Simulation summary

HSE06@PBE gives a freestanding sheet of ordered GeS<sub>0.25</sub>Se<sub>0.25</sub>Te<sub>0.5</sub> (biaxially strained in plane by +3.2%) (remark: doubtful: the step to a band edge, which was taken from another method's bands, may not hold here) a theoretical energy band gap of 1.24 eV.
r²SCAN gives MoV<sub>2</sub>S<sub>6</sub> [P4<sub>2</sub>/mnm] a theoretical energy band gap of 0.00 eV.
PBEsol predicts that NiCoFe<sub>2</sub> [P4/mmm] (+0.5% strain applied along the [001] axis) has a volume per atom of 11.0 Å³ per atom.
optB88-vdW gives cubic zirconium nitride a bulk modulus K of 255 GPa. When ZrN (Fm-3m) is measured, the bulk modulus is 248 GPa.
CHGNet 0.3.0+D3(BJ) (machine-learned potential) gives LaSb5O12 [R-3m] (-1.2% biaxial strain in the (0001) plane) a volume per atom of 13.8 Å³ per atom. Experiment gives unstrained LaSb5O12 (R-3m) a volume of 13.96 Å³/atom (293 K, diffraction).
PET-OMat-S (machine-learned potential) predicts that La3YTi4O12 [Im-3m] (remark: without LO-TO splitting) has a highest phonon wavenumber at q = 0 (without LO–TO splitting) of 656 cm-1.
SevenNet-0+D3(BJ) (machine-learned potential) gives ordered Hf<sub>0.25</sub>Zr<sub>0.25</sub>Ti<sub>0.5</sub>O<sub>2</sub> [C2/m] (-0.5% (100) biaxial strain) a strain energy of 0.460 meV/atom and an average of the two in-plane principal stresses (tension taken as positive) of -1.260 GPa.
HSE06@PBE predicts that zinc oxide [P6<sub>3</sub>/mmc] has a theoretical energy band gap of 2.37 eV. Experiment gives ZnO (phase not stated) a band gap of 3.37 eV (intrinsic ZnO).
rev-vdW-DF2 predicts that Pb5Ge3O8 [Cm] (-2% biaxial strain in the (010) plane) has a volume per atom of 17.2 Å³ per atom.
GFN1-xTB (tight binding) gives SnGe4 [I-4m2] (+0.75% shear strain between [100] and [001]) a strain energy of 0.156 meV/atom and a shear stress of 0.246 GPa.
PET-OMat-S (machine-learned potential) gives Sb<sub>2</sub>TiScO<sub>6</sub> [Pmm2] a minimum optical phonon frequency ω<sub>min</sub> at the Γ point (imaginary modes negative) of -118.0 cm-1.
PET-OMat-S (machine-learned potential) gives AlNiLa [P-62m] a volume per atom of 20.3 Å³ per atom.
PBE gives ordered Cd<sub>0.5</sub>Mg<sub>0.5</sub>S<sub>0.5</sub>Se<sub>0.5</sub> [P3m1] a volume per atom of 26.4 Å³ per atom.
MACE-MPA-0 (machine-learned potential) predicts that AlB2-type TaB2 [P6/mmm] (at 4 GPa) has a volume per atom of 9.1 Å³ per atom. In the lab, TaB2 (P6/mmm) at ambient pressure shows a volume of 8.81 Å³/atom (diffraction).
GFN1-xTB (tight binding) predicts that Ni<sub>4</sub>CoSi<sub>10</sub> [I4/mmm] has a volume per atom of 14.7 Å³ per atom.
PBE+U gives GdIr4As6 [C2/c] a lattice parameter a of 8.800 Å, a unit-cell parameter b of 8.682 Å, a c lattice constant of 11.07 Å and a β angle of the conventional unit cell of 91.30 deg.
LDA predicts that beta-cobalt aluminide has a volume per atom of 10.8 Å³ per atom.
PBEsol predicts that ordered Zr<sub>0.5</sub>Ti<sub>0.5</sub>O<sub>2</sub> [I4<sub>1</sub>/a] has a conduction-band effective mass of 1.92 m_e.
SCAN predicts that Sn3Si5 [Cmm2] (on the lattice of Ge3Si5) has a density of states within about 0.2 eV of the Fermi energy of 0.027 states/eV per atom.
vdW-DF gives ordered MgZr<sub>0.5</sub>Ti<sub>0.5</sub>O<sub>3</sub> [Fm-3m] (remark: doubtful) a harmonic mean of the directional hole effective masses of 1.606 m_e.
PBE gives magnesium sulfide [P6<sub>3</sub>mc] (-1.5% [1-100] uniaxial strain, lateral dimensions fixed) a conduction-band effective mass of 0.26 m_e.
LDA predicts that Ga3Al3PAs5 [P3m1] (on the lattice of In3Al3PAs5) has a theoretical minimum vertical band gap of 0.224 eV.
PBE+D3(BJ) predicts that SiPI [Ima2] has a volume per atom of 28.9 Å³ per atom.
PBE+D3(BJ) gives As2ScB3N6 [P3m1] a density of states within about 0.4 eV of the Fermi energy of 0.251 states/eV per atom.
LDA predicts that ordered SnS<sub>0.25</sub>Se<sub>0.75</sub> [Pm] (remark: doubtful: it includes the strain energy of another functional's geometry) has a formation energy of -0.44 eV/atom.
LDA gives Ge2Ga2Te5 [P-3m1] a minimum optical phonon frequency ω<sub>min</sub> at the Γ point (imaginary modes negative) of -45.98 cm-1.
PBE predicts that Pd<sub>3</sub>Mg [Cmmm] (-1.2% strain applied along the [001] axis) has a σ (uniaxial, tension positive) of -0.939 GPa.
rev-vdW-DF2 predicts that PtVS<sub>4</sub> [P2/m] has a ρ of 5.734 g/cm^3, a mean NN distance of 2.383 Å, a lattice parameter a of 5.283 Å, a unit-cell parameter b of 3.421 Å, a c lattice constant of 5.998 Å and a β angle of the conventional unit cell of 90.04 deg.
HSE06@PBE gives PtS2 [P63mc] (on the lattice of SnS2) a theoretical minimum vertical band gap of 1.837 eV.
WC predicts that NiPt [R-3m] has a magnetization M of 0.50 Bohr magnetons per atom. In experiments on Ni0.5Pt0.5 (alloy, Fm-3m), the saturation moment per atom is 0.22 μB (average moment per atom).
PBEsol gives Zr<sub>2</sub>HfO<sub>6</sub> [C2] a volume per atom of 24.8 Å³ per atom.
LDA gives LaCo2As2 [I4/mmm] (on the lattice of LaCo2P2) a magnetization M of 0.00 Bohr magnetons per atom. When LaCo2As2 (I4/mmm) is measured, the net moment is 0.176 μB/atom (with 1.98 Co atoms per formula unit, at 10 K, from the magnetisation in a field, on a polycrystal).